DFT results

Within AM05, WRhPt [Imm2, No. 44] is found to have an energy of formation of -0.32 eV per atom.

Within r²SCAN, ordered CsYS1.5Te0.5 [P3m1, No. 156] (-4.5% biaxial strain in the (0001) plane) is found to have a lattice constant a of 3.997 Å, a lattice constant c of 17.00 Å, a density of 4.713 g/cm³, a mean distance to the nearest neighbour of 2.956 Å, a shortest distance from Y to its first shell of neighbours of 2.738 Å and a longest distance from Y to its first shell of neighbours of 3.012 Å.

hcp gold (-0.5% uniaxial strain along [11-20]) was studied in HSE06, where its calculated band gap equals 0.00 eV. When unstrained Au (phase not stated) is measured, the band gap is 0 eV (a metal, no gap).

YRu2GeSi [I4mm, No. 107] (+3% biaxial strain in the (001) plane, other dimensions held) was studied in optB86b-vdW (remark: doubtful: the average over energy may be far from the value at the Fermi level itself, and can even change the other way), where its density of states within about 0.2 eV of the Fermi level equals 0.487 states/eV per atom.

Within PET-OMat-S (machine-learned potential), ordered TiSi0.5Ge0.5 [Cmmm, No. 65] is found to have an energy of formation of -0.51 eV per atom.

Within r²SCAN, BiSb3Ge2O10 [P1, No. 1] (remark: doubtful) is found to have a mean electron mass of 0.81 electron masses.

Within DD-RSH-CAM, CaHfO3 [R-3] is found to have a calculated band gap of 8.12 eV.

β-magnesium silver antimonide (+0.75% biaxial strain in the (100) plane) was studied in SCAN, where its density of states within about 0.2 eV of the Fermi level equals 0.119 states/eV per atom, its energy relative to the unstrained cell equals 0.842 meV/atom and its mean in-plane stress, positive in tension equals 0.834 GPa.

Within OFR2, LaYGaSi [F-43m, No. 216] is found to have a density of states within about 0.2 eV of the Fermi level of 0.646 states/eV per atom and a mean Fermi velocity of 4.392 10⁵ m/s.

Within LDA, MgTiIrRh [F-43m] is found to have a lowest optical phonon at the zone centre (negative if imaginary) of 187.4 cm⁻¹.

ordered Hf0.5Zr0.5PtGa2 [Amm2, No. 38] was studied in PBEsol (remark: without LO-TO splitting), where its top optical phonon equals 251 cm⁻¹.

Within CHGNet 0.3.0 (machine-learned potential), TiSe2 (titanium diselenide) [Fd-3m, No. 227] (on the lattice of TiS2) (remark: without LO-TO splitting) is found to have a top optical phonon of 206 cm⁻¹.

ordered Cd0.2Zn0.8S0.6Se0.4 [R3m, No. 160] was studied in PBEsol, where its elastic constant C13 equals 43.36 GPa, its elastic constant C33 equals 127.3 GPa, its elastic constant C44 equals 22.98 GPa, its Poisson's ratio (Hill average) equals 0.324, its longitudinal speed of sound in a polycrystal equals 4.649 km/s and its transverse speed of sound in a polycrystal equals 2.372 km/s.

Within PBEsol, Lu2In [P6_3/mmc, No. 194] is found to have a density of 10.23 g/cm³, a mean distance to the nearest neighbour of 3.076 Å, a lattice constant a of 5.190 Å, a lattice constant c of 6.468 Å and a mean distance from the Lu site to its first shell of neighbours of 3.329 Å. Measurements on it find a = 5.239, c = 6.569 Å (powder).

beta-Sn [I41/amd] (+1.6% biaxial strain in the (100) plane, other dimensions held) was studied in PBEsol, where its lowest optical phonon at the zone centre (negative if imaginary) equals 42.92 cm⁻¹.

Within HSE06, HfCo3B [Pm-3m, No. 221] (remark: without LO-TO splitting) is found to have a top optical phonon of 679 cm⁻¹.